DFT results

compound & symmetry & case & method & calculated bandgap [eV] & experimental value \\
\hline
chalcopyrite-type CuPN$_2$ & - & - & HSE & 3.31 & - \\
monoclinic Ba$_2$HgS$_2$Br$_2$ & C2/m, monoclinic & - & HSE & 3.99 & - \\
rhombohedral SrAg$_2$Au & R3m, rhombohedral & - & LDA & 0.00 & - \\
InAl5AsSb5 & P3m1 & +3% biaxial strain in the (11-20) plane & HISS & 1.12 & - \\
MgHgZnSe3 & P3m1 & - & r2SCAN+D4 & 0.76 & - \\
monoclinic copper germanium sulfide & - & (010) in-plane biaxial strain of +0.5% & rVV10+U & 0.63 & unstrained Cu2GeS3 (Cc): band gap = 1.65 eV (powder, 295 K, quantum-efficiency edge) \\
MoSi2-type Au$_2$Al & - & (001) in-plane biaxial strain of +0.5% & HSE & 0.00 & unstrained Au2Al (phase not stated): band gap = 0 eV (metallic, no gap) \\
tetragonal hafnium nitride iodide & P4/nmm, tetragonal & using the ThNI cell parameters & HSE06+D3(BJ) & 1.97 & - \\
hexagonal VWN$_2$ & P$\bar{6}$2m, hexagonal & - & r²SCAN & 0.00 & - \\
trigonal NaCaLaH$_6$ & P3, trigonal & - & SCAN & 3.56 & - \\
cubic PtAg$_3$ & Pm$\bar{3}$m, cubic & +2% strain along the [001] axis, no transverse cell relaxation & GGA-PBEsol & 0.00 & - \\
Sc3ZnC & P63/m & on the lattice of Sc3ZnO & HSE & 0.00 & - \\
InAl3Sb4 & P3m1 & - & HSE & 1.21 & - \\
α-cobalt & P6$_3$/mmc, hexagonal & under uniaxial strain of +2% in the [1$\bar{1}$00] direction & GGA-PBEsol & 0.00 & unstrained Co (P63/mmc): band gap = 0 eV (a metal, no gap) \\
trigonal RbPtO$_6$Cl & P312, trigonal & under uniaxial strain of -1% in the [0001] direction & r2SCAN0+SOC & 4.37 & - \\
Cd4HgS3Te2 & R3m & - & GGA-PBEsol & 0.00 & - \\
trigonal Hf$_3$TiBi$_2$P$_2$ & P3m1, trigonal & - & HSE & 0.00 & - \\
tetragonal Rb$_2$AsCl$_5$ & I4mm, tetragonal & - & HISS & 4.57 & - \\
orthorhombic titanium & Fddd, orthorhombic & - & rev-vdW-DF2 & 0.00 & Ti (hexagonal): band gap = 0 eV (a metal, no gap) \\
wurtzite gallium(III) phosphide & - & at p = 2 GPa & RS-DDH & 2.15 & GaP (P63mc): band gap = 2.19 eV (nanostructure, film, 10 K, photoluminescence excitation) \\
Y3PtZn2 & P-3m1 & on the lattice of Sc3PtZn2 & WC & 0.00 & - \\
Na3SbS4 & P-43m & - & LDA+SOC & 1.44 & - \\
trigonal Ga$_2$AlP$_3$ & P3m1, trigonal & (0001) in-plane biaxial strain of -1% & r²SCAN & 1.78 & - \\
zinc-blende AlP & F-43m & -2.4% biaxial strain in the (111) plane, other dimensions held & TPSS & 1.44 & unstrained AlP (F-43m): band gap = 2.45 eV (300 K, indirect absorption edge) \\
hexagonal BaZnBO$_3$F & P$\bar{6}$, hexagonal & under biaxial strain of +3% in the (11$\bar{2}$0) plane, other dimensions fixed & HSE & 5.22 & unstrained BaZnBO3F (P-6): optical gap = 5.56 eV (UV cut-off) \\
Ca2In3GaTe8 & Pm & +3.6% biaxial strain in the (010) plane, other dimensions held & evGW0@r2SCAN & 1.91 & - \\
orthorhombic LaTaN$_2$O & Pmc2$_1$, orthorhombic & - & GW (G₀W₀@PBEsol) & 1.83 & LaTaN2O (alloy, C2/m): band gap = 1.9 eV (optical measurement) \\
triclinic RbCdSbBr3Cl3 & P1 & - & HSE & 3.97 & - \\
orthorhombic Mg$_3$TaN$_3$ & Cmcm, orthorhombic & (100) in-plane biaxial strain of -2% & r2SCAN+SOC & 0.00 & - \\
tetragonal KCuO & I4/mmm, tetragonal & (001) in-plane biaxial strain of -1.5% & vdW-DF-cx & 1.26 & - \\
K3NbO4 & Imm2 & - & SCAN+rVV10 & 3.26 & - \\
LaAg3Si & I4mm & - & HSE & 0.00 & - \\